DFT results

## Ca₃Cu₄Ge₄ (Immm)
r²SCAN results
Fermi-level density of states: 0.44 per eV per atom

## PbMgS2 (R-3m)
r²SCAN results
ΔE(VB1–VB2): 1.56 eV

## Pd₈In₂Ge (Immm)
r²SCAN results
electron occupation of the 4d subshell per palladium atom: 9.3
Pd 4d-band center vs. EF (occupied states): -2.79 eV
electron occupation of the 5s subshell per indium atom: 1.1
In 5s-band center vs. EF (occupied states): -6.27 eV
electron occupation of the 5p subshell per indium atom: 2.0
In 5p-band center vs. EF (occupied states): -3.58 eV

## Y4SbSe3 (Cmmm)
r2SCAN+rVV10 results
Re εr at 633 nm wavelength: -0.24
absorptive part ε2 of the complex permittivity for 633 nm light: 3.1

## SrMg₅In₆ (Cmmm)
r²SCAN results
hyperbolic window width: 0.00 eV
average interband contribution to Im(ε) in the 800–2500 nm range: 57

## MgZr₇ (Fm-3m)
r²SCAN results
ħω_p: 3.84 eV
square root of the mean-square Fermi velocity: 2.77 ×10⁵ m/s
resistivity–mean free path product (ρλ): 10.2 ×10⁻¹⁶ Ω m²

## Mg₄GaSn (C2/m)
r²SCAN results
ρλ along the worst axis: 11.2 ×10⁻¹⁶ Ω m²

## ScTi₂Rh₃ (P4/mmm)
r²SCAN results
ħω_p: 4.18 eV
square root of the mean-square Fermi velocity: 3.49 ×10⁵ m/s
resistivity–mean free path product (ρλ): 10.7 ×10⁻¹⁶ Ω m²
plasma frequency along the direction where it is lowest: 3.85 eV
plasma frequency along the direction where it is highest: 4.77 eV
ρ × λ (best axis): 8.83 ×10⁻¹⁶ Ω m²

## Ca₃Ir₄Si₄ (I-43m)
r²SCAN results
volume per atom: 18.6 A^3/atom
lab value: volume = 18.55 Å³/atom (diffraction)

## MnCu4In (P63mc)
r²SCAN results
slope of ln(magnetic moment) vs. ln(volume): 0.24
hydrostatic bulk modulus: 127 GPa

## C19H15NOS2 (P21)
r2SCAN+SOC results
SOC-induced valence-band spin splitting: 0.00 meV
magnitude of the conduction-band spin splitting: 0.00 meV

## carlfriesite (CaTe₃O₈)
r2SCAN shifted to the HSE06 gap results
nb(589 nm): 2.09
refractive index at 589 nm at 22° to the c axis: 2.14
refractive index at 589 nm in a direction 47° from the a axis: 2.27
lab value: refractive index = 2.095 (carlfriesite, single crystal, at 589 nm)

## Ba₂CaIn₂Bi₄ (C2/m)
HSE06 results
computed Eg: 0.00 eV

## FeNi₁₄Sb (P4/mmm)
r²SCAN results
Fermi-level density of states: 1.21 per eV per atom

## Li₄TaVO₆ (C2)
r2SCAN+U results
electron occupation of the 5d subshell per tantalum atom: 2.4
occupied Ta 5d band centre relative to the VBM: -5.61 eV
electron occupation of the 3d subshell per vanadium atom: 3.2
occupied V 3d band centre relative to the VBM: -2.35 eV
electron occupation of the 2p subshell per oxygen atom: 5.1
occupied O 2p band centre relative to the VBM: -4.06 eV

## Ni₂Zn₂Ga (C2/m)
r²SCAN results
Re εr at 633 nm wavelength: -2.6
absorptive part ε2 of the complex permittivity for 633 nm light: 12